When KPtVS4 (space group P42/mnm) is calculated with r2SCAN+rVV10, the elastic shear modulus is 9 GPa and the Young's modulus E is 24 GPa.
We ran DFT (r2SCAN) on Zn3Ga4Al3Ge3N13 (space group C2221) and found that its elastic shear modulus is 112 GPa and its Young's modulus E is 283 GPa.
We ran DFT (r2SCAN) on Hf3Ti3N5 (space group C2/m) and found that its magnetization M is 0.00 μ_B/atom.
When AlTe (space group C2/m) is calculated with r2SCAN+rVV10, the calculated band gap Eg is 1.77 eV.
When KNaLaInPb4 (space group P4/mmm) is calculated with DFT (r2SCAN), the elastic shear modulus is 17 GPa and the Young's modulus E is 44 GPa.
When Co2TiSi4O12 (space group P-1) is calculated with r2SCAN+U+rVV10, the calculated density is 3.47 g/cc and the formation energy ΔEcp relative to the most competing phases is 50 meV per atom.
We ran DFT (r2SCAN) on Pd6Sn5Sb (space group Pmn21) and found that its formation energy is -0.49 eV per atom.
We ran DFT-PBEsol on NiAlGe (space group F-43m) and found that its formation energy is -0.45 eV per atom.
When Al5O6(AsO4) (space group P2/m) is calculated with hybrid DFT (HSE06), the calculated smallest direct gap is 5.33 eV.
We ran hybrid DFT (HSE06) on LaSeF (space group P63/mmc) and found that its calculated smallest direct gap is 2.62 eV, its calculated band gap including spin-orbit coupling is 2.46 eV, its calculated density is 6.21 g/cc and its formation energy ΔEcp relative to the most competing phases is -10 meV per atom. In experiments on LaSeF (P63/mmc), the band gap is 2.81 eV (powder, diffuse reflectance).
We ran DFT (r2SCAN) on the (100) Ba4LaSbSe4 surface (space group I4/m) and found that its surface energy γ is 0.46 J/m^2.
We ran DFT (r2SCAN) on BaLa2W6Si6C3 (space group P4/mmm) and found that its average volume per atom is 16.8 Å3/atom.
We ran DFT (r2SCAN) on YAg3Si2O7 (space group P63/m) and found that its elastic shear modulus is 30 GPa and its Young's modulus E is 82 GPa.
We ran r2SCAN+rVV10 on MoSiN3H (space group R3m) and found that its formation energy is -0.92 eV per atom.
We ran DFT (r2SCAN) on V_O⁰ in NbSbO5 (space group P21/c) and found that its net magnetic moment of the vacancy supercell relative to the pristine supercell is 0.00 μB.
We ran r2SCAN+rVV10 on Be7P3ON9 (space group Pmc21) and found that its self-trapped hole (STH) binding energy is 0.18 eV and its separation between the STH level and the top of the valence band is 1.13 eV.
When BaAg2SiTe4 (space group I222) is calculated with r2SCAN+rVV10, the magnetization M is 0.00 μ_B/atom.
When BaIrSb2 (space group Cmcm) is calculated with r2SCAN+rVV10, the average volume per atom is 27.1 Å3/atom.
We ran r2SCAN+rVV10 on CaMgSnS4 (space group P4122) and found that its magnetization M is 0.00 μ_B/atom.
When PbBiTe2 (space group R-3m) is calculated with r2SCAN+rVV10, the average volume per atom is 33.2 Å3/atom.
When Ba4Al6O13 (space group I-43m) is calculated with r2SCAN, with faces that a learned potential relaxed and DFT didn't, the formation energy of a 5 nm nanoparticle from MLIP-relaxed slabs (no DFT relaxation) is -3.082 eV per atom.
We ran DFT (r2SCAN) on K15Al17Se32 (space group P1) and found that its calculated density is 3.52 g/cc, its formation energy ΔEcp relative to the most competing phases is 50 meV per atom and its energy of cohesion is 3.69 eV per atom.
When the (0001) Ni9CdInSnN3 surface (space group R3m) is calculated with DFT (r2SCAN), the r²SCAN ΔE_ads(H) is -1.23 eV.
When Rb2Si3O7 (space group R-3m) is calculated with DFT (r2SCAN), the magnetization M is 0.00 μ_B/atom.
We ran r2SCAN+rVV10 on the (22-1) Ba4P2S surface (space group Cc) (remark: perhaps lowered by a distortion) and found that its surface energy γ is 0.68 J/m^2.
When hexagonal Mn3Ga is calculated with DFT (r2SCAN), the compression modulus is 85 GPa.
When H_i in Li7Ag2As3 (space group Cc) is calculated with the study of a defect (r2SCAN+rVV10, against HSE06's band edges), the defect formation energy at mid-gap under the most favorable growth conditions is 1.06 eV.
When SmAcO2I2 (space group Pmma) is calculated with DFT (r2SCAN), the calculated density is 6.58 g/cc and the formation energy ΔEcp relative to the most competing phases is 15 meV per atom.
When the (310) surface of Rh4CuIn5 (space group P4/m) is calculated with DFT (r2SCAN) (remark: on (310), next to Rh), the dissociation barrier of adsorbed H2 (r2SCAN) is 0.02 eV, the TS energy for H2 bond scission calculated with the r2SCAN meta-GGA is -0.42 eV and the r²SCAN co-adsorption energy of adjacent H2 fragments is -0.68 eV.
When Ba2Nb4O7 (space group P4/mmm) is calculated with DFT (r2SCAN), the surface energy of the most stable facet and termination is 0.40 J/m^2 and the work function Φ for the most stable facet and termination is 1.07 eV.
When HfTiSi3Se (space group Cmcm) is calculated with DFT (r2SCAN), the calculated density is 6.45 g/cc, the formation energy ΔEcp relative to the most competing phases is 5 meV per atom, the energy of cohesion is 5.41 eV per atom and the density of states at the Fermi level is 0.18 per eV per atom.
When Li9Ag3As4 (space group I-42m) is calculated with hybrid DFT (HSE06), the calculated smallest direct gap is 1.09 eV and the calculated band gap including spin-orbit coupling is 1.01 eV.